Computed values

crystal, symmetry, case, functional, remark, result, experiment
Nb3Co2NiSi3, No. 156, -1% uniaxial strain parallel to [0001], optB88-vdW, -, density of states within about 0.2 eV of the Fermi level 0.478 states/eV per atom, -
Cs3RhF6, No. 148, -, PET-MAD-S 1.6 (machine-learned potential), -, lowest optical phonon at the zone centre (negative if imaginary) 51.26 cm⁻¹, -
rhombohedral Lu6MoO12, No. 148, -1% uniaxial strain parallel to [0001], r2SCAN, doubtful, mean electron effective mass 4.42 electron masses, -
C4H6O2Se2, No. 2, at the lattice parameters of C4H6O2S2, r²SCAN+D3(BJ), doubtful, mean electron effective mass 3.42 electron masses, -
Gd3Sn7, No. 65, -, HSE06, -, density of states within about 0.2 eV of the Fermi level 0.336 states/eV per atom; spin polarisation near the Fermi level -3.04 %; largest spin moment on one atom 7.148 μB, -
Be2Si2P3As, No. 5, -, LDA, -, volume 16.8 Å³ per atom, -
CrGa2As2, No. 72, -, SevenNet-0 (machine-learned potential), -, formation energy -0.15 eV per atom, -
MgNi2Te3, P6322, -, HSE06, -, volume 20.6 Å³ per atom, -
Tl2Sc2As2O, No. 139, -, r2SCAN, -, density of states within about 0.2 eV of the Fermi level 0.114 states/eV per atom, -
carbon, No. 12, -1% uniaxial strain parallel to [100], r2SCAN, -, lattice constant a 6.974 Å; lattice constant b 2.516 Å; lattice constant c 4.284 Å; density 3.302 g/cm³; mean distance to the nearest neighbour 1.510 Å; shortest distance from C to its first shell of neighbours 1.506 Å, "unstrained C (phase not stated): density 3.5 g/cm³ (293 K, higher of two allotrope values)"
Hf3Ta2TiN6, No. 156, -, HSE06, -, theoretical band gap 0.00 eV, -
Hg2SO4, P2/c, -, MACE-MPA-0+D3(BJ) (machine-learned potential), -, volume 17.3 Å³ per atom, volume 16.61 Å³/atom (diffraction)
In2SnC, No. 194, -, HSE06, -, lowest optical phonon at the zone centre (negative if imaginary) 32.85 cm⁻¹, -
Zr2TiPtS8, No. 10, +1.2% uniaxial strain parallel to [010], HSE06+D3, -, volume 21.4 Å³ per atom, -
lutetium tantalate, No. 88, at 20 GPa, r2SCAN, -, volume 10.7 Å³ per atom, LuTaO4 (P2/c) at ambient pressure: volume 11.92 Å³/atom (diffraction)
TiPdNi2Ge2, No. 99, -, r2SCAN, -, elastic constant C13 131.7 GPa; elastic constant C33 266.5 GPa; elastic constant C44 45.36 GPa; largest spin moment on one atom 0.485 μB; Poisson's ratio (Hill average) 0.346; longitudinal speed of sound in a polycrystal 5.291 km/s, -
Ge6Se5, C2/m, -, r2SCAN, -, density of states within about 0.4 eV of the Fermi level 0.343 states/eV per atom, -
TaNbPtS6, Cm, -, r²SCAN+D3(BJ), -, volume 20.1 Å³ per atom, -
Sb4SSeTe4, -, "atomically thin sheet, uniaxial strain ε_xx = -2%, x ∥ shortest lattice vector", revTPSS, doubtful, ionization potential 4.90 eV, -
CBrN, No. 160, -, LDA, -, volume 19.1 Å³ per atom, -
Mg4CuGa, No. 97, (110) in-plane biaxial strain of +1.6%, r2SCAN, -, "density of states within about 0.2 eV of the Fermi level 0.328 states/eV per atom; mean in-plane stress, positive in tension 1.813 GPa", -
MgZrCoIn, No. 93, -, PBEsol, -, density of states within about 0.4 eV of the Fermi level 0.587 states/eV per atom; highest zone-centre vibration of the computed cell 321.9 cm⁻¹; energy relative to the F-43m order 150.7 meV/atom, -
Y3ScO6, No. 146, -1.6% uniaxial strain parallel to [0001], HSE06, -, mean electron effective mass 0.62 electron masses, -
delta-tungsten mononitride, -, +3% uniaxial strain parallel to [0001], PET-OMAD-S (machine-learned potential), -, volume 10.2 Å³ per atom, unstrained WN (P-6m2): volume 10.23 Å³/atom (diffraction)